Simulation summary

| crystal | symmetry | system | theory | remark | result | observed |
|---|---|---|---|---|---|---|
| LiLuNiGe | F-43m | - | MACE-MPA-0 (machine-learned potential) | - | energy of formation -0.57 eV/atom | - |
| GaAlP2 | P3m1 | (0001) in-plane biaxial strain of -2% | DFT-LDA | - | volume 19.5 Å³/atom | - |
| SO2 | Ima2 | - | SG4 | - | volume 27.4 Å³/atom | SO2 (Aea2): volume = 18.45 Å³/atom (143 K, diffraction) |
| K6AsBi | P-6m2 | -0.5% biaxial strain in the (10-10) plane | r2SCAN meta-GGA | - | calculated band gap 0.44 eV | - |
| Sr2MgO2I2 | C2/m | - | RS-DDH | - | calculated smallest direct gap 5.288 eV | - |
| CSe2 | Cmce | external pressure of 3 GPa | rVV10 | - | calculated band gap 1.02 eV | - |
| Hf3V | Cmcm | - | PET-OMat-S (machine-learned potential) | - | bulk modulus 105 GPa | - |
| Ti4CoCu8Al3 | P4/mmm | (001) in-plane biaxial strain of +1.6% | PET-OMat-S (machine-learned potential) | - | volume 13.7 Å³/atom | - |
| CdHgSeTe | R3m | - | HSE06 hybrid DFT | - | energy of formation -0.46 eV/atom | - |
| TaNbRuCo3 | R3m | (11-20) in-plane biaxial strain of +2.4% | DFT (PBEsol) | doubtful | net moment 0.20 μB/atom | - |
| ZnSc2GeN4 | I-42m | - | DFT (PBEsol) | - | lowest optical phonon at the zone centre (negative if imaginary) 158.2 cm⁻¹; mean electronic relative permittivity 6.653; long-wavelength refractive index (mean over directions) 2.579; birefringence (extraordinary less ordinary index) -0.006 | - |
| ReWCr10 | P-1 | (001) in-plane biaxial strain of +3% | BEEF-vdW | - | density of states within about 0.4 eV of the Fermi level 0.967 states/eV per atom | - |
| Rh2Pt7 | P-31m | - | DFT (PBEsol) | - | bulk modulus 290 GPa | - |
| Ba2TlSbO6 | P4/mmm | P4/mmm chemical order, 33% hetero-pairs | HSE06 hybrid DFT | - | calculated band gap 0.00 eV | - |
| Cu4Zn2SiGeO4Te4 | Amm2 | - | r2SCAN meta-GGA | - | volume 18.0 Å³/atom | - |
| InGa3PSb3 | Amm2 | (100) in-plane biaxial strain of -1.5% | DFT (PBEsol) | - | energy relative to the unstrained cell 4.316 meV/atom; mean in-plane stress, positive in tension -1.665 GPa | - |
| Mn5MoSi2 | P-4m2 | - | PET-OMat-S (machine-learned potential) | - | lowest optical phonon at the zone centre (negative if imaginary) 157.6 cm⁻¹ | - |
| Hf2TeSe | P-6m2 | - | r2SCAN meta-GGA | - | energy of formation -0.91 eV/atom | - |
| BiS | C2/m | - | rVV10 | - | mean distance from the Bi site to its 3 nearest neighbours 2.844 Å | - |
| FePtPdNi5 | P4/mmm | - | TM | - | volume 11.8 Å³/atom | - |
| PdPtNiTe6 | P312 | - | PBEsol+SOC | - | density of states within about 0.2 eV of the Fermi level 0.469 states/eV per atom | - |
| WSi | P2_13 | - | PBEsol+SOC | - | density of states within about 0.2 eV of the Fermi level 0.592 states/eV per atom | - |
| CaAg2Se4 | I4_1/a | external pressure of 2 GPa | DFT (PBEsol) | - | volume 22.5 Å³/atom | - |
| SnSe | P2_1/m | -3% [100] uniaxial strain | HSE06 hybrid DFT | - | calculated smallest direct gap 0.784 eV; hole mass (harmonic mean over directions) 0.114 m_e | unstrained SnSe (orthorhombic, Pnma): smallest direct gap = 1.2 eV (300 K), hole mass = 0.15 m_e (density-of-states) |
| YCo2Si2 | I4/mmm | external pressure of 20 GPa | r2SCAN+rVV10 | - | volume 13.0 Å³/atom | - |
| LiTaPtZn | F-43m | - | N12 | - | volume 14.2 Å³/atom | - |
| Cd3Hg2ZnTe6 | P3m1 | - | DFT (PBEsol) | - | volume 33.1 Å³/atom | - |
| LiBaOH | P4/nmm | - | r2SCAN meta-GGA | - | calculated smallest direct gap 2.789 eV | - |
| NbPt5Zn2 | I4/mmm | (001) in-plane biaxial strain of -3% | PBEsol+DMFT | - | largest lasting moment of a d shell in the paramagnet 0.080 μB; largest instantaneous moment of a d shell 1.708 μB; mass enhancement of the quasiparticles 1.033 | - |
| delafossite CuInO2 | R-3m | - | DFT (PBEsol) | doubtful | static permittivity 8.8 | - |
| NbB12 | Fm-3m | - | PET-OMat-S (machine-learned potential) | without LO-TO splitting | top optical phonon 1135 cm-1 | - |
| Ti2V2Cu3 | P3m1 | - | PET-MAD-S 1.6 (machine-learned potential) | - | elastic constant C44 69.90 GPa; Poisson's ratio (Hill average) 0.265; longitudinal speed of sound in a polycrystal 5.981 km/s; transverse speed of sound in a polycrystal 3.381 km/s; elastic Debye temperature 471.8 K | - |